We ran r2SCAN+D4 on AlBr₅Sb₂Te₂ (P1̄, No. 2) and found that its theoretical bandgap is 1.64 eV. We ran DFT-r2SCAN on Mn₂Th (Fd3̄m, No. 227) and found that its theoretical bandgap is 0.00 eV. When Al4AsP3 (Pm) is calculated with DD-r2SCANH with spin-orbit coupling, the theoretical bandgap is 2.70 eV. When Fe5CoP3 (Amm2) is calculated with DFT-r2SCAN, the theoretical bandgap is 0.00 eV. When elpasolite F₆K₂LiSc (Fm3̄m, No. 225) is calculated with evGW0, the theoretical bandgap is 12.43 eV. We ran r2SCANh on AlAs₂Sc (I4̄2d, No. 122) and found that its theoretical bandgap is 2.16 eV. We ran DFT-HSE06 on S₂TlY (P3̄m1, No. 164) and found that its theoretical bandgap is 1.34 eV. When AgBiOS (Pmn21) is calculated with DFT-HSE06, the theoretical bandgap is 1.77 eV. In experiments on AgBiOS (tetragonal ZrSiCuAs type, P4/nmm), the band gap is 1.5 eV (powder, diffuse reflectance UV-Vis). When AsNOTh₂ (Cmme, No. 67) is calculated with DD-r2SCANH with spin-orbit coupling, the theoretical bandgap is 1.29 eV. When As₃IS₆ (P1̄, No. 2) is calculated with r2SCAN+rVV10, the theoretical bandgap is 1.63 eV. When BaO₂ (P6₃/mmc, No. 194) is calculated with DD-r2SCANH with spin-orbit coupling, the theoretical bandgap is 6.08 eV. We ran r2SCAN+U on CoCuF₆Mn (P1, No. 1) and found that its theoretical bandgap is 1.26 eV. We ran DD-r2SCANH with spin-orbit coupling on AuBaC₄Li (C2, No. 5) and found that its theoretical bandgap is 4.23 eV. We ran DFT-PBE on As₂CaMn (P2₁/m, No. 11) and found that its theoretical bandgap is 0.00 eV. We ran r2SCAN+U on F₆NiTc (Pn3̄, No. 201) and found that its theoretical bandgap is 2.69 eV. We ran DFT-r2SCAN on AsNa₃ (P6₃/mmc, No. 194) and found that its theoretical bandgap is 0.68 eV. When F₂OTc (Cc, No. 9) is calculated with DFT-HSE06, the theoretical bandgap is 2.32 eV. When AgBO₂ (I4̄2d, No. 122) is calculated with r2SCAN+rVV10, the theoretical bandgap is 1.71 eV. We ran DFT-HSE06 on Ba3ZnMn2O6 (C2) and found that its theoretical bandgap is 2.81 eV. When Cs₂F₆LiSb (P4/nmm, No. 129) is calculated with DFT-HSE06, the theoretical bandgap is 6.23 eV. When Cl₄Fe₂MgTe (C2, No. 5) is calculated with r2SCAN+U, the theoretical bandgap is 0.65 eV. We ran DD-r2SCANH with spin-orbit coupling on F₆HfLiRb (F4̄3m, No. 216) and found that its theoretical bandgap is 13.66 eV. We ran r2SCAN+rVV10 on InLuTe₂ (P6₃/mmc, No. 194) and found that its theoretical bandgap is 0.00 eV. When N₆NbReY₂ (R3, No. 146) is calculated with DFT-r2SCAN, the theoretical bandgap is 1.58 eV.